AgMg4Zn [Cmmm] by rVV10 -> volume 19.8 Å³/atom
LiAg₃O₂ [Amm2, No. 38] by HISS -> volume 14.0 Å³/atom; vs experiment: LiAg3O2 (Ibam): volume = 14.10 Å³/atom (diffraction)
HfZrSe₂Te₂ [P3̄m1, No. 164], -1% (0001) biaxial strain by rVV10 -> volume 28.1 Å³/atom
AlB₂N₃ [Imm2, No. 44] by DFT (r2SCAN) -> volume 7.3 Å³/atom